rock-salt EuS (Fm-3m)
functional: HSE06+D3
spin moment per Eu atom: 6.87 μB

α-CsCl (Pm-3m)
functional: HSEsol
highest Γ phonon frequency (with NAC): 159 cm^-1
Γ-point LO phonon wavenumber: 159 cm^-1
expt.: zone-centre LO phonon 165 cm⁻¹ (CsCl type, infrared reflectivity oscillator fit)

monoclinic thallium gallium selenide (C2/c, monoclinic), on the r2SCAN+rVV10 structure
functional: PBE0
computed minimum vertical gap between the valence and conduction bands: 2.54 eV

ZnLi2Ge (F-43m, cubic)
functional: SCAN
volume per atom: 14 A^3/atom
expt.: volume 14.28 Å³/atom (diffraction)

antimony telluride iodide (SbTeI) (C2/m, monoclinic), on the r2SCAN+rVV10 structure
functional: G0W0@PBE
computed minimum vertical gap between the valence and conduction bands: 1.69 eV

CsLu7S11 (Cmce)
functional: B3LYP
computed band gap: 3.5 eV

Yb2Ni12P7 (P-6)
functional: PBE
total magnetic moment per atom: 0.0 μB per atom

palladium ditelluride (PdTe2) (P-3m1, trigonal)
functional: r2SCAN+D3
volume per atom: 24 A^3/atom
expt.: volume 23.90 Å³/atom (113 K, diffraction)